First-principles data

- AuCu3-type Pd<sub>3</sub>Lu: PBE+D3 formation enthalpy -0.89 eV/atom
- LiOH in P4/nmm: revPBE (remark: it relaxed far from the starting structure) formation enthalpy -1.47 eV/atom [experimental value: formation enthalpy -484.93 kJ/mol (298.15 K)]
- Tl<sub>3</sub>AsSe<sub>3</sub> in R3m: vdW-DF3-opt2 formation enthalpy -0.29 eV/atom
- CdK<sub>3</sub>B<sub>5</sub>O<sub>10</sub> in P2<sub>1</sub>/c: r2SCAN formation enthalpy -2.40 eV/atom
- Cs5P5Se12 in P-4: r2SCAN+D4 formation enthalpy -0.73 eV/atom
- Sr2PbO4-type SnCd<sub>2</sub>O<sub>4</sub>: revPBE+D3 formation enthalpy -1.32 eV/atom
- β-CdTeO<sub>3</sub>: revPBE formation enthalpy -0.96 eV/atom [experimental value: CdTeO3 (phase not stated): formation enthalpy -645.6 kJ/mol (crystalline)]
- BiTl<sub>2</sub>P<sub>2</sub>S<sub>7</sub> in C2/c: BEEF-vdW formation enthalpy -0.42 eV/atom
- In<sub>2</sub>La<sub>2</sub>BaSe<sub>7</sub> in Pbam: RPBE formation enthalpy -1.38 eV/atom
- cubic perovskite NbKO<sub>3</sub>: RPBE formation enthalpy -2.33 eV/atom [experimental value: NbKO3 (orthorhombic perovskite, Amm2): formation enthalpy -1336 kJ/mol (powder, 298 K, oxide melt solution calorimetry with thermochemical cycle)]
- tetragonal U<sub>3</sub>Si: r2SCAN formation enthalpy -0.27 eV/atom [experimental value: formation enthalpy -100 kJ/mol (fluorine bomb calorimetry)]
- CaGeO<sub>3</sub> perovskite in Pnma: optB88-vdW formation enthalpy -2.49 eV/atom [experimental value: CaGeO3 (P-1): formation enthalpy -1280 kJ/mol (298 K, thermochemical tables)]